First-principles data

formula  symmetry  case  measured  functional  remark  result
Ge1 Sn2 Te3  No. 164  -0.8% biaxial strain in the (10-10) plane  -  PBEsol  -  lattice constant c 10.58 Å; density 6.668 g/cm³; mean distance to the nearest neighbour 3.038 Å; shortest distance from Te to its first shell of neighbours 2.967 Å; longest distance from Te to its first shell of neighbours 3.118 Å; strain normal to the (10-10) plane 0.643 %
Ga1 In1 La1  No. 187  -0.75% biaxial strain in the (10-10) plane  -  PBEsol  -  lattice constant c 4.345 Å; density 7.040 g/cm³; mean distance to the nearest neighbour 2.857 Å; shortest distance from In to its first shell of neighbours 2.596 Å; longest distance from In to its first shell of neighbours 2.606 Å; strain normal to the (10-10) plane 0.438 %
Ag1 La1 Zn1  No. 187  -1% uniaxial strain along [11-20]  -  PBE  -  lattice constant c 3.701 Å; density 7.231 g/cm³; mean distance to the nearest neighbour 2.912 Å; shortest distance from La to its first shell of neighbours 3.290 Å; longest distance from La to its first shell of neighbours 3.701 Å; mean transverse strain 0.446 %
Cu2 S4 Sn1 Zn1  No. 82  +3% uniaxial strain along [100]  unstrained Cu2 S4 Sn1 Zn1 (kesterite, I-4): a = 5.434, c = 10.842 Å (X-ray powder diffraction), density = 4.56 g/cm³  PBE  -  lattice constant c 10.82 Å; density 4.427 g/cm³; mean distance to the nearest neighbour 2.351 Å; shortest distance from Zn to its first shell of neighbours 2.373 Å; longest distance from Zn to its first shell of neighbours 2.375 Å; mean transverse strain -1.104 %
As6 In7 P1  No. 146  +3% biaxial strain in the (11-20) plane  -  PBEsol  -  lattice constant c 10.81 Å; density 5.284 g/cm³; mean distance to the nearest neighbour 2.625 Å; shortest distance from In to its first shell of neighbours 2.573 Å; longest distance from In to its first shell of neighbours 2.687 Å; strain normal to the (11-20) plane -2.183 %
HfTi4N5  I4/m  -4.5% biaxial strain in the (100) plane  -  r2SCAN  -  lattice constant c 4.115 Å; density 7.794 g/cm³; mean distance to the nearest neighbour 2.048 Å; shortest distance from N to its first shell of neighbours 2.033 Å; longest distance from N to its first shell of neighbours 2.234 Å; strain normal to the (100) plane 2.842 %
Mo1 S2 Te2 W1  No. 187  -0.5% biaxial strain in the (10-10) plane  -  rev-vdW-DF2  -  lattice constant c 13.14 Å; density 7.825 g/cm³; mean distance to the nearest neighbour 2.580 Å; shortest distance from W to its first shell of neighbours 2.712 Å; longest distance from W to its first shell of neighbours 2.716 Å; strain normal to the (10-10) plane 0.446 %
In3GaN4  P63mc  -1% biaxial strain in the (10-10) plane  -  LDA  -  lattice constant c 5.487 Å; density 7.051 g/cm³; mean distance to the nearest neighbour 1.999 Å; shortest distance from Ga to its first shell of neighbours 1.916 Å; longest distance from Ga to its first shell of neighbours 1.950 Å; strain normal to the (10-10) plane 0.873 %
Ga1 Nb1 O6 Pb2  No. 123  +0.5% biaxial strain in the (100) plane  -  PBEsol  -  lattice constant c 7.976 Å; density 8.868 g/cm³; mean distance to the nearest neighbour 2.111 Å; shortest distance from O to its first shell of neighbours 1.972 Å; longest distance from O to its first shell of neighbours 2.016 Å; strain normal to the (100) plane -0.343 %
Sc3GaO6  R3  +3% biaxial strain in the (11-20) plane  -  r2SCAN  -  lattice constant c 14.49 Å; density 4.297 g/cm³; mean distance to the nearest neighbour 2.022 Å; shortest distance from Sc to its first shell of neighbours 2.041 Å; longest distance from Sc to its first shell of neighbours 2.272 Å; strain normal to the (11-20) plane -2.632 %
As1 Na3 S4  No. 114  +1.2% biaxial strain in the (100) plane  unstrained As1 Na3 S4 (P-421c): a = 7.041, c = 7.142 Å (298 K, powder XRD)  PBE  -  lattice constant c 7.296 Å; density 2.446 g/cm³; mean distance to the nearest neighbour 2.470 Å; shortest distance from As to its first shell of neighbours 2.204 Å; longest distance from As to its first shell of neighbours 2.205 Å; strain normal to the (100) plane -0.680 %
FeCo2Ni  P4/mmm  +1% uniaxial strain along [100]  -  LDA  -  lattice constant c 3.422 Å; density 9.477 g/cm³; mean distance to the nearest neighbour 2.421 Å; shortest distance from Fe to its first shell of neighbours 2.421 Å; longest distance from Fe to its first shell of neighbours 2.439 Å; mean transverse strain -0.386 %
CdCl2-type CoCl<sub>2</sub>  -  -1.6% uniaxial strain along [11-20]  unstrained CoCl2 (R-3m): a = 3.553, c = 17.359 Å (diffraction); unstrained CoCl2 (hexagonal, R-3m): density = 3.36 g/cm³ (298 K)  rVV10  -  lattice constant c 17.11 Å; density 3.475 g/cm³; mean distance to the nearest neighbour 2.443 Å; shortest distance from Cl to its first shell of neighbours 2.443 Å; longest distance from Cl to its first shell of neighbours 2.466 Å; mean transverse strain 0.498 %
ordered Ge<sub>1.5</sub>Si<sub>1.5</sub>N<sub>4</sub>  No. 146  +1.2% biaxial strain in the (10-10) plane  -  PBE  -  lattice constant c 5.865 Å; density 4.540 g/cm³; mean distance to the nearest neighbour 1.781 Å; shortest distance from Ge to its first shell of neighbours 1.826 Å; longest distance from Ge to its first shell of neighbours 1.890 Å; strain normal to the (10-10) plane -0.781 %
Al3 As1 Sb2  No. 156  -1% biaxial strain in the (10-10) plane  -  PBEsol  -  lattice constant c 10.31 Å; density 4.126 g/cm³; mean distance to the nearest neighbour 2.552 Å; shortest distance from Sb to its first shell of neighbours 2.619 Å; longest distance from Sb to its first shell of neighbours 2.649 Å; strain normal to the (10-10) plane 0.716 %
wurtzite InSb  P63mc  +2% biaxial strain in the (10-10) plane  InSb (P63mc): a = 4.571, c = 7.522 Å (nanostructure, X-ray diffraction); unstrained InSb (F-43m): density = 5.8 g/cm³  PBE  -  lattice constant c 7.854 Å; density 5.239 g/cm³; mean distance to the nearest neighbour 2.879 Å; shortest distance from Sb to its first shell of neighbours 2.879 Å; longest distance from Sb to its first shell of neighbours 2.922 Å; strain normal to the (10-10) plane -1.316 %
ScInO3  R3c  +0.75% biaxial strain in the (10-10) plane  -  PBEsol  -  lattice constant c 14.54 Å; density 5.612 g/cm³; mean distance to the nearest neighbour 2.078 Å; shortest distance from O to its first shell of neighbours 2.062 Å; longest distance from O to its first shell of neighbours 2.282 Å; strain normal to the (10-10) plane -0.689 %
Sb8 Te9  No. 166  -2% uniaxial strain along [11-20]  unstrained Sb8 Te9 (R-3m): a = 4.274, c = 102.69 Å (293 K, diffraction)  PBE+D3(BJ)  -  lattice constant c 101.1 Å; density 6.668 g/cm³; mean distance to the nearest neighbour 3.008 Å; shortest distance from Te to its first shell of neighbours 2.989 Å; longest distance from Te to its first shell of neighbours 3.156 Å; mean transverse strain 0.674 %
Ba2 Nd1 O6 Sb1  No. 148  -3.6% uniaxial strain along [0001]  -  PBEsol  -  lattice constant c 14.16 Å
39R-SiC  -  -3% biaxial strain in the (11-20) plane  unstrained SiC (33R, R3m): a = 3.073, c = 82.94 Å; unstrained SiC (alpha, P63mc): density = 3.15 g/cm³ (single crystal)  PBEsol  -  lattice constant c 95.22 Å; density 3.381 g/cm³; mean distance to the nearest neighbour 1.846 Å; shortest distance from C to its first shell of neighbours 1.845 Å; longest distance from C to its first shell of neighbours 1.869 Å; strain normal to the (11-20) plane 1.319 %
ordered Hf<sub>0.5</sub>Zr<sub>0.5</sub>O<sub>2</sub>  No. 115  -1% uniaxial strain along [100]  -  PBE  -  lattice constant c 5.252 Å; density 8.135 g/cm³; mean distance to the nearest neighbour 2.072 Å; shortest distance from Zr to its first shell of neighbours 2.067 Å; longest distance from Zr to its first shell of neighbours 2.084 Å; mean transverse strain 0.353 %
La2 O5 Re1  No. 87  -1% uniaxial strain along [110]  -  PBEsol  -  lattice constant c 5.980 Å; density 7.690 g/cm³; mean distance to the nearest neighbour 2.101 Å; shortest distance from O to its first shell of neighbours 1.927 Å; longest distance from O to its first shell of neighbours 2.395 Å; mean transverse strain 0.342 %
Lu1 Nb1 O4  No. 115  -  -  PBEsol  doubtful  lattice constant c 5.235 Å
NbMo3N4  P-6m2  -1% biaxial strain in the (10-10) plane  -  r2SCAN  -  lattice constant c 11.32 Å; density 8.978 g/cm³; mean distance to the nearest neighbour 2.161 Å; shortest distance from N to its first shell of neighbours 2.131 Å; longest distance from N to its first shell of neighbours 2.220 Å; strain normal to the (10-10) plane 0.698 %